Calculated properties

tetragonal I5MgY (space group I4/m, #87), Te replacing I (Te_I); the study of a defect (r²SCAN+rVV10, against HSE06's band edges, with one trapped carrier's self-interaction removed); formation energy of the defect with the Fermi level at mid-gap, under growth conditions that favour it -0.08 eV
Zn ZIF with CH3 at position 2 and Cl at 4 and 5; our DFT code (PBE-D4); refractive index n 1.454; DC dielectric constant 2.40; maximum inscribed sphere diameter 9.27 angstrom
GdPtPb (space group P-62m); r2SCAN; ΔEf -0.9 eV/atom
trigonal Hg2N3PbZr4 (space group P-3m1, #164); r2SCAN; crystal density 10.01 g cm⁻³; cohesive energy 5.30 eV/atom; total DOS at the Fermi energy 0.39 per eV per atom
SrPdCl4 (space group I4/mcm); r2SCAN; ΔEf -1.7 eV/atom
SiGe3 on Si at +1.4% strain; PBEsol; magnitude of ε_barrier 1.86 %
tetragonal AlO4Ta (space group I4_1md, #109), (100) surface; r2SCAN; specific surface energy 1.1 J/m^2
hexagonal AuBaSi (space group P6_3/mmc, #194); r2SCAN; ΔEf -0.7 eV/atom
Zr3Pd7 (space group Pmmm), no spin; r2SCAN; crystal density 10.29 g cm⁻³; cohesive energy 5.33 eV/atom; total DOS at the Fermi energy 0.472 per eV per atom
La–MgS–Ge(110) junction with 3 atomic planes of MgS; PBEsol; interfacial work of separation 1.29 J/m^2
La2PtAu (space group Fm-3m); r²SCAN+rVV10; crystal density 11.07 g cm⁻³; decomposition energy (negative if stable) 101 meV atom⁻¹; cohesive energy 5.55 eV/atom; total DOS at the Fermi energy 0.87 per eV per atom
cubic CaLaNi4 (space group F-43m, #216); r²SCAN+rVV10; ΔEf -0.2 eV/atom
tetragonal ordered ZnTe0.5Se0.5 (space group P-4m2, #115); HSE06; calculated E_gap 2.0 eV; vs experimental value: ZnTe0.5Se0.5 (alloy, F-43m): band gap = 2.12 eV
Li–O in GaN; HSE06 multiphonon capture (equal parabolas, linear coupling) plus radiative capture; log₁₀ of the hole capture rate constant -5.52 cm³/s
monoclinic BiCuO2 (space group P2_1/m, #11); r²SCAN+rVV10; atomic volume 16 Å3/atom
La2NiI (space group P63/mmc), (0001) surface, another cut, no spin; r²SCAN+rVV10; specific surface energy 0.6 J/m^2
MoSe2 grown at 800 °C (anion share 0.7) with Nb at a doping level of 10^20.7 cm⁻³; VASP (PBEsol with hybrid band edges); log10 p (cm^-3) 20.70; log10 of the solubility limit in cm⁻³ 20.47; μ − μ_sat 0.138 eV
tetragonal PPd5Sn (space group P4/mmm, #123); r2SCAN; magnetic moment per atom 0.0 μB/atom
GaAs with 15% GaP, doped with 10^18.85 cm⁻³ Mg and 10^18.8 cm⁻³ Te, grown at 1000 °C with anion share 0.5 and 10^−1 bar of hydrogen, annealed at 475 °C; VASP (PBEsol with hybrid band edges); log10 p (cm^-3) 17.86; log10 of the solubility limit in cm⁻³ 19.19; μ − μ_sat -0.158 eV
orthorhombic FePW (space group Pnma, #62), (112) surface; r2SCAN; E_vac − EF 4.7 eV
hexagonal Cs2Pt7 (space group P6/m, #175), (0001) surface; r2SCAN; specific surface energy 0.2 J/m^2
rock-salt CZr; r²SCAN+rVV10; calculated E_gap 0.0 eV
cerussite (PbCO3) (space group Pnma); r2SCAN; atomic volume 13 Å3/atom; vs experimental value: volume = 13.50 Å³/atom (diffraction)
α-NaFeO2-type SrHfN2 (space group R-3m), neutral N vacancy, N-rich; r2SCAN; defect formation energy 2.6 eV
AsGa, (331) surface; r²SCAN+rVV10 (remark: may be polar); specific surface energy 1.1 J/m^2; vs experimental value: AsGa (F-43m): surface energy = 0.76 J/m² (single crystal, (110) face, double cantilever beam)
tetragonal Cu6Hg2S9Zn3 (space group I-4m2, #119); r2SCAN; crystal density 5.62 g cm⁻³; decomposition energy (negative if stable) 39 meV atom⁻¹; cohesive energy 3.20 eV/atom; total DOS at the Fermi energy 0.33 per eV per atom
tetragonal PPd5Tl (space group P4/mmm, #123); r2SCAN; magnetic moment per atom 0.0 μB/atom
LiMgPO4 (space group Cmcm); r2SCAN; magnetic moment per atom 0.0 μB/atom
MgWO4·H2O (space group C2/c); a hybrid's calculation of manganese's light (HSE06 ΔSCF on r²SCAN+U's structure, scaled to measurement); Mn²⁺ photoluminescence (PL) energy 1.59 eV
hexagonal PRuSc (space group P-62m, #189); r2SCAN; crystal density 6.58 g cm⁻³; decomposition energy (negative if stable) -163 meV atom⁻¹; cohesive energy 5.86 eV/atom; total DOS at the Fermi energy 0.30 per eV per atom
orthorhombic Li2O3Si (space group C222_1, #20); a fit to the RPA's screening (on r²SCAN's bands); range-separation parameter of the model dielectric function 1.42 Å⁻¹
tetragonal As2CuLa (space group P4/nmm, #129); r2SCAN; crystal density 7.00 g cm⁻³; decomposition energy (negative if stable) 7 meV atom⁻¹; cohesive energy 4.38 eV/atom; total DOS at the Fermi energy 0.24 per eV per atom